DFT results

SevenNet-l3i5 (machine-learned potential) run on TiRuGe (P6̄m2, no. 187) finished: single-crystal elastic constant C11 = 122.1 GPa, single-crystal elastic constant C12 = 291.0 GPa, single-crystal elastic constant C13 = 126.2 GPa, single-crystal elastic constant C33 = 268.4 GPa, single-crystal elastic constant C44 = 0.68 GPa
HISS run on zincblende CdS (F4̄3m, no. 216), -1% uniaxial strain along [001] finished: calculated band-gap energy = 2.54 eV [expt.: unstrained CdS (sphalerite, F-43m): band gap 2.4 eV]
HSE06 run on Lu₂HfO₅ (C2/c, no. 15) (remark: without LO-TO splitting) finished: highest-frequency Γ mode without LO–TO splitting = 722 cm-1
bond-order (force field) run on Cd₆Te₅Se (Cm, no. 8), +1.5% biaxial strain in the (010) plane finished: softest optical mode frequency at q = 0 (negative if unstable) = 40.17 cm-1
vdW-DF3-opt1 run on Cs2NaTaSe4 (I-42m) finished: bulk modulus B = 18 GPa
r2SCAN run on BaCu₂HfS₄ (I222, no. 23), -1.2% uniaxial strain along [100] (remark: without LO-TO splitting) finished: highest-frequency Γ mode without LO–TO splitting = 369 cm-1
LDA (VWN) run on Zr₆Al₂GaN₃ (C2/m, no. 12) (remark: doubtful: it includes the strain energy of another functional's geometry) finished: excess enthalpy over a mechanical mixture of R3̄m Zr₂GaN and R3̄m Zr₂AlN = 3.402 meV/atom
PBEsol run on V₃Pd₂ (I4/mmm, no. 139) finished: single-crystal elastic constant C33 = 246.1 GPa, single-crystal elastic constant C44 = 76.82 GPa, Voigt-Reuss-Hill Poisson ratio ν_VRH = 0.363, vL (polycrystal) = 5.613 km s⁻¹, transverse wave speed cT in a polycrystalline solid = 2.606 km s⁻¹, Debye temperature from elastic constants = 366.1 K
optB88-vdW run on HgIn₄P₄S (R3m, no. 160) finished: cell volume per atom = 26.8 Å3/atom
r2SCAN run on Ca2Ag3Au3Ga4 (Imm2) finished: calculated band-gap energy = 0.00 eV
HSE06 run on SrScAgTe₃ (Cmcm, no. 63) finished: transverse wave speed cT in a polycrystalline solid = 1.696 km s⁻¹, Debye temperature from elastic constants = 183.5 K
r2SCAN run on HfAuGa (F4̄3m, no. 216), +3% biaxial strain in the (001) plane finished: strain energy Es = 18.18 meV/atom, direction-averaged in-plane stress σip (positive for tension) = 4.846 GPa
vdW-DF3-opt1 run on CaMg2ZnBi2N6 (P1) finished: cell volume per atom = 15.1 Å3/atom
PBEsol run on LaSc₂In₂N₅ (C2/m, no. 12) (remark: without LO-TO splitting) finished: highest-frequency Γ mode without LO–TO splitting = 559 cm-1
LDA run on AgCuPS4 (I-4) (remark: without LO-TO splitting) finished: highest-frequency Γ mode without LO–TO splitting = 533 cm-1
TM run on In4Sn (C2/m) finished: cell volume per atom = 25.2 Å3/atom
HSE06 run on LaTiN₂ (P4/mmm, no. 123), on the lattice of LaMoN2 finished: density of states N(E) averaged over approximately EF ± 0.2 eV = 0.220 states/eV per atom, mean magnitude of the group velocity on the Fermi surface = 4.748 10⁵ m/s
SevenNet-0 (machine-learned potential) run on CsRbNaAlH₆ (F4̄3m, no. 216) finished: cell volume per atom = 15.6 Å3/atom
PBEsol run on ScBiS₂ (C2/c, no. 15), -1.6% uniaxial strain along [010] finished: density of states N(E) averaged over approximately EF ± 0.2 eV = 0.133 states/eV per atom, uniaxial stress (+ tensile, − compressive) = -1.099 GPa
LDA run on CuAu-ordered CuInS₂ finished: cell volume per atom = 20.1 Å3/atom [expt.: CuInS2 (I-42d): volume 21.20 Å³/atom (diffraction)]
HSE06 run on PbSn₅S₆ (C2/m, no. 12) finished: cell volume per atom = 24.6 Å3/atom
LDA run on TiTe₃ (P4/mmm, no. 123) finished: ΔEf = 0.00 eV/atom
r2SCAN run on AuGeAs₂ (C2/m, no. 12), +3% biaxial strain in the (100) plane (remark: without LO-TO splitting) finished: highest-frequency Γ mode without LO–TO splitting = 248 cm-1
r2SCAN run on ZnIn₂SnAs₄ (I4̄2m, no. 121), on the lattice of ZnIn2SnP4 finished: calculated band-gap energy = 0.69 eV
r2SCAN+D3(BJ) run on anatase-type ZrO₂ finished: cell volume per atom = 14.3 Å3/atom [expt.: ZrO2 (P21/c): volume 11.74 Å³/atom (diffraction)]
HSE06 run on Ir₂CuTa (Fm3̄m, no. 225) (remark: without LO-TO splitting) finished: highest-frequency Γ mode without LO–TO splitting = 202 cm-1
PET-OMat-S (machine-learned potential) run on YRu₂GeP (I4mm, no. 107) finished: single-crystal elastic constant C44 = 69.76 GPa, Voigt-Reuss-Hill Poisson ratio ν_VRH = 0.278, vL (polycrystal) = 5.676 km s⁻¹, transverse wave speed cT in a polycrystalline solid = 3.146 km s⁻¹, Debye temperature from elastic constants = 407.2 K
r2SCAN run on Mg₂ZrPd (P4/mmm, no. 123) finished: product of resistivity and electron mean free path along the c direction = 15.70 10⁻¹⁶ Ω m²
HSE06 run on ScInPbCl₆ (P312, no. 149), on the lattice of ScInPbBr6 finished: calculated band-gap energy = 4.85 eV
Stillinger-Weber (force field) run on CdZn₅Se₂Te₄ (P3m1, no. 156) (remark: without LO-TO splitting) finished: highest-frequency Γ mode without LO–TO splitting = 305 cm-1
r2SCAN run on SrTa₂S₅O (Cm, no. 8), -1% uniaxial strain along [001] (remark: without LO-TO splitting) finished: highest-frequency Γ mode without LO–TO splitting = 554 cm-1
PBEsol run on Ag₂CaSnSe₄ (I4̄2m, no. 121) (remark: doubtful) finished: harmonic average of the effective mass of holes over crystal directions = 0.281 mₑ